DFT results

crystal  symmetry  method  mean atomic volume [Å³/atom]  experimental value
SrDy2S4  Pnma, no. 62  r2SCAN  25  -
BaBr2·2H2O  C2/c  r2SCAN  16  -
W3Te2Se2S2  P3m1, no. 156  r²SCAN+rVV10  22  -
ZnMnGa4Se8  P-4, no. 81  r²SCAN+rVV10  24  -
BiU2N2  I4/mmm, no. 139  r2SCAN  20  volume 19.37 Å³/atom (diffraction)
Hf3ZrS8  R-3m  r²SCAN+rVV10  23  -
Ag2HgSiTe3Se  Cm  r²SCAN+rVV10  29  -
YMgCuP2  P3m1, no. 156  r2SCAN  19  -